AlIn3BaTe7 (space group Pc)
functional: r2SCAN+rVV10
density: 5.37 g/cm³
cohesive energy: 3.34 eV/atom

NbBa3NaO6 (space group R-3c)
functional: r²SCAN
bulk modulus: 92 GPa

Sn7Ga16NiO40 (space group Pmm2), (011)-oriented surface, no spin
functional: r²SCAN
surface energy: 1.2 J/m²

Au2Mo2CO2 (space group R-3m)
functional: r²SCAN
energy of formation: -0.9 eV per atom

cuprous tetrachloroaluminate (CuAlCl4) (space group Pbca)
functional: r2SCAN+rVV10
hole self-trapping energy: 0.27 eV
depth of the self-trapped hole's level: 0.62 eV

indium orthophosphate (InPO4) (space group I4_1/amd)
functional: evGW0 from r2SCAN
least direct gap by evGW0: 6.48 eV

dilanthanum triselenide (La2Se3) (space group Pnma)
functional: HSE06+D3
volume: 27 Å³ per atom

LiB6C (space group Amm2)
functional: HSE
theoretical least direct gap: 2.44 eV

CH3NH3TlGe2Cl6 (space group P1)
functional: r2SCAN+rVV10
bulk modulus: 15 GPa

TaNiNdCaO6 (space group P-1)
functional: r2SCAN+U
bulk modulus: 169 GPa

Be3Co8Sr2NaSi5 (space group P4/mmm), (001)-oriented surface, no spin
functional: r²SCAN
surface energy: 0.2 J/m²

disilver sulfide (Ag2S) (space group Cmcm)
functional: HSE
theoretical least direct gap: 2.11 eV
theoretical band gap with spin-orbit coupling: 1.66 eV
measured: Ag2S (P21/c): band gap = 1.03 eV; Ag2S (monoclinic, P21/c): band gap = 1.0 eV

La3NTe3 (space group C2/m)
functional: r2SCAN+rVV10
net moment: 0.0 μB per atom

ZnBeSc(PO4)F4 (space group I-4m2)
functional: a hybrid's calculation of manganese's light (HSE06 ΔSCF on r2SCAN+U's structure, scaled to measurement)
energy of Mn²⁺'s emission: 2.53 eV

C8O15S (space group P2_1)
functional: r2SCAN+rVV10
volume: 15 Å³ per atom

Sn2ZnO5 (space group Cmcm)
functional: r²SCAN
net moment: 0.0 μB per atom

Mn3Zr2Ge (space group P6_3/mmc)
functional: r²SCAN
bulk modulus: 95 GPa

BeKP (space group P6_3/mmc)
functional: r²SCAN
net moment: 0.0 μB per atom

LaCaGe3 (space group Fmmm)
functional: r²SCAN
bulk modulus: 52 GPa

Cd2TeO5 (space group Cmcm), (001)-oriented surface
functional: r²SCAN
ionization potential: 6.9 eV

Sn5O6 (space group P2_1)
functional: HSE
theoretical band gap: 2.6 eV

Ba5Al4Ge2O7 (space group P-31c)
functional: r²SCAN
volume: 22 Å³ per atom

L12 tantalum trialuminide
functional: r²SCAN
density: 6.94 g/cm³
energy above competing phases: 178 meV/atom
cohesive energy: 4.87 eV/atom
states at Fermi level: 0.52 per eV per atom
measured: TaAl3 (DO22, I4/mmm): cohesive energy = 4.79 eV per atom (derived from heat of formation); TaAl3 (I4/mmm): density = 7.02 g/cm³ (298 K)

ZnK2O2 (space group Ibam)
functional: HSE
volume: 17 Å³ per atom